Calculated properties

compound, space group, case, method, remark, result, experiment
Ba3MoO6, "C2/m, monoclinic", -, r2SCAN0, -, calculated smallest direct gap 4.750 eV; median energy of optical transitions 9.651 eV, -
Hf4N5, C2/m, -, HSE06 hybrid DFT, -, average DOS within approximately ±0.2 eV of the Fermi level 0.148 states/eV per atom, -
LaCoIrAsP, "C222, orthorhombic", -, HSE06 hybrid DFT, -, average DOS within approximately ±0.2 eV of the Fermi level 0.320 states/eV per atom, -
Au4Ag3CdIn, "P-1, triclinic", "100% unlike-species pairs, P-1 ordering", DFT (PBEsol), -, average DOS within approximately ±0.4 eV of the Fermi level 0.281 states/eV per atom; energy per atom referenced to the Cm atomic arrangement -1.053 meV atom⁻¹, -
Hg2Sn4Se5Te, "P3m1, trigonal", -, r2SCAN meta-GGA, -, average DOS within approximately ±0.4 eV of the Fermi level 0.334 states/eV per atom, -
MgNbFe2, "Fm-3m, cubic", -, HISS, -, average DOS within approximately ±0.2 eV of the Fermi level 0.221 states/eV per atom; electron spin polarization in an energy window around EF 49.95 %; largest atomic spin magnetic moment 3.473 μ_B, -
Ru3PtNiAl5, "P4mm, tetragonal", -, SevenNet-l3i5 (machine-learned potential), -, modulus of rigidity (Hill average) 46.37 GPa; Young's modulus (Voigt–Reuss–Hill average) 128.2 GPa; C11 272.6 GPa; C12 145.5 GPa; C13 141.6 GPa; C33 240.9 GPa, -
Co5RuAl6, Cmmm, -, vdW-DF3-opt1, -, mean atomic volume 11.6 Å3/atom, -
Ga5PAs2Sb2, "I-4m2, tetragonal", -, PET-OMAD-S+D3(BJ) (machine-learned potential), -, lowest ω_opt(Γ) (< 0 if imaginary) 48.03 cm⁻¹, -
YScAlIn3Te6, "C2, monoclinic", "47% unlike-species pairs, C2 ordering", PET-OMat-S (machine-learned potential), -, mean atomic volume 32.8 Å3/atom, -
MnFe2Pt2Ni5, P4/mmm, -, DFT (PBEsol), -, net magnetization 1.17 Bohr magnetons per atom, -
Cu4ZrSnTe6, "Cm, monoclinic", -, DFT-LDA, doubtful: it includes the strain energy of another functional's geometry, formation energy from the elements -0.13 eV per atom, -
ordered GaSe0.75S0.25, "P63mc, hexagonal", 6 GPa, AK13, -, calculated E_gap 1.88 eV, -
C26H10N4O4, "P-1, triclinic", -, HSE06+D3(BJ), doubtful, reciprocal of the direction-averaged inverse hole effective mass 0.842 m₀, -
ordered EuS0.5Te0.5, "P4/mmm, tetragonal", -, SevenNet-l3i5 (machine-learned potential), -, mean atomic volume 30.8 Å3/atom, -
CdGeTe, "P3m1, trigonal", -, DFT-LDA, -, formation energy from the elements 0.04 eV per atom, -
V4CdO10, "Amm2, orthorhombic", -, r2SCAN meta-GGA, -, mass density 3.583 g cm⁻³; mean distance to the closest neighbouring atom 1.758 angstrom; unit cell dimension a 11.31 angstrom; unit cell dimension b 3.605 angstrom; unit-cell parameter c 10.83 angstrom; mean bond length between the Cd site and its 4 nearest neighbours 2.206 angstrom, -
Cu2MgGeSe4, "I-4, tetragonal", -, HSE06 hybrid DFT, -, mass density 4.899 g cm⁻³; mean distance to the closest neighbouring atom 2.423 angstrom; unit cell dimension a 5.675 angstrom; unit-cell parameter c 11.36 angstrom; mean bond length between the Mg site and its 4 nearest neighbours 2.557 angstrom, -
Ti3Al, "P63/mmc, hexagonal", -, r2SCAN+D3(BJ)-ATM, -, mean atomic volume 16.3 Å3/atom, "volume = 16.72 Å³/atom (300 K, diffraction)"
ScTaP2, "P4/mmm, tetragonal", -, PET-OMAD-S (machine-learned potential), without LO-TO splitting, top zone-centre optical mode 396 cm⁻¹, -
Sb2Se2Te, R-3m, "+2% uniaxial strain along [11-20], other dimensions held", HSE06+D3, -, calculated smallest direct gap 0.869 eV; energy difference ΔE with respect to the unstrained lattice 2.918 meV atom⁻¹; applied uniaxial stress (σ > 0 for tension) 1.549 GPa, -
CrAl5, "P-62m, hexagonal", -, DFT (PBEsol), -, net magnetization 0.19 Bohr magnetons per atom, -
C2H3AgClN, "P21/m, monoclinic", 0.5 GPa, TPSS, -, reciprocal of the direction-averaged inverse hole effective mass 2.190 m₀, -
Zr4N3, "Cmmm, orthorhombic", -2.4% (001) biaxial strain, PET-OMAD-S (machine-learned potential), -, mean atomic volume 13.1 Å3/atom, -
ZrSi3C4, "Amm2, orthorhombic", lattice fixed to that of TiSi3C4, DFT (PBEsol), -, θD from the mean sound velocity 640.5 K, -
C6H16O14, "P-1, triclinic", -, HISS, -, calculated E_gap 7.74 eV, -
Ti5Al3, "Cmmm, orthorhombic", -, r2SCAN meta-GGA, -, unit cell dimension a 7.825 angstrom; unit cell dimension b 8.304 angstrom; unit-cell parameter c 4.021 angstrom; mass density 4.071 g cm⁻³; mean distance to the closest neighbouring atom 2.789 angstrom, -
C50H48N6O2, P-1, -, rVV10, -, calculated E_gap 0.89 eV, -
LaCoIr, "Imma, orthorhombic", 10 GPa, DFT-LDA, -, mean atomic volume 15.8 Å3/atom, -
Y2NiZnO6, "C2/m, monoclinic", -, HSE06 hybrid DFT, -, calculated smallest direct gap 2.843 eV; reciprocal of the direction-averaged inverse hole effective mass 0.853 m₀, -
MoAl5, "R-3c, rhombohedral", -, DFT (PBEsol), -, mean atomic volume 15.2 Å3/atom, volume = 15.47 Å³/atom (diffraction)
ordered ZrBr2.5Cl0.5, "Amm2, orthorhombic", -, HISS, -, calculated E_gap 1.29 eV, -